Y2CdSe4 (space group Fd-3m) (external pressure of 1.5 GPa) was studied in DFT (LDA), where its conduction-band effective mass equals 0.13 m0.

Within DFT-PBEsol, tausonite (strontium titanate) (external pressure of 10 GPa) is found to have a conduction-band effective mass of 0.51 m0. In the lab, SrTiO3 (Pm-3m) shows an electron mass of 1.5 mₑ (a cyclotron mass, at a low temperature, by quantum oscillations, on electron-doped single crystals).

Within DFT-r2SCAN, ordered SrHf0.5Ti0.5O3 (space group Amm2) (uniaxial strain ∥ [100]: -1.2%) is found to have a conduction-band effective mass of 2.04 m0.

La2ScAlO6 (space group P4/mmm) was studied in AM05, where its conduction-band effective mass equals 0.54 m0.